At the r2SCAN+rVV10 level, PtHfTeSe₆ (space group P3̄1c) shows a volume of 25.2 Å³ per atom.
At the r2SCAN level, Y₄AgGa₃ (space group C2/m) shows a volume of 24.2 Å³ per atom.
At the PBEsol level, MnFe4N5 (space group I-4m2) shows a volume of 9.1 Å³ per atom.
According to r2SCAN+rVV10, gallium(I) selenide (space group P3̄m1) has a volume of 23.5 Å³ per atom.
According to r2SCAN+U, MnAlF₇ (space group P2₁/c) has a volume of 11.4 Å³ per atom.
According to HSE06, ordered GaAs₀.₂₅P₀.₇₅ (space group P4̄3m) has a volume of 21.0 Å³ per atom.
At the r2SCAN level, HfTi5N4 (space group C2/m) shows a volume of 11.8 Å³ per atom.
At the r2SCAN level, CaScCF (space group Pmmn) shows a volume of 16.1 Å³ per atom.
At the r2SCAN level, Ti₄CoIr (space group P4/mmm) shows a volume of 15.0 Å³ per atom.
At the r2SCAN+rVV10 level, ReTeS (space group F4̄3m) shows a volume of 21.4 Å³ per atom. Experimentally, ReTeS (F-43m) has a volume of 21.11 Å³/atom (296 K, diffraction).
According to r2SCAN+U, RbCoO₂ (space group C2/c) has a volume of 16.3 Å³ per atom.
At the r2SCAN level, Ca₃ZrO₅ (space group C2/m) shows a volume of 14.9 Å³ per atom.
According to r2SCAN, gadolinium aluminate (space group R3̄c) has a volume of 10.3 Å³ per atom. Experimentally, GdAlO3 (Pnma) has a volume of 10.38 Å³/atom (295 K, diffraction).
According to r2SCAN+U+rVV10, BiCoGeO₅ (space group P2₁/c) has a volume of 11.0 Å³ per atom.
At the r2SCAN+rVV10 level, Rb₃SmSb₂ (space group Ia3̄) shows a volume of 43.2 Å³ per atom.
According to r2SCAN, Ag2InGe (space group P63/mmc) has a volume of 19.2 Å³ per atom.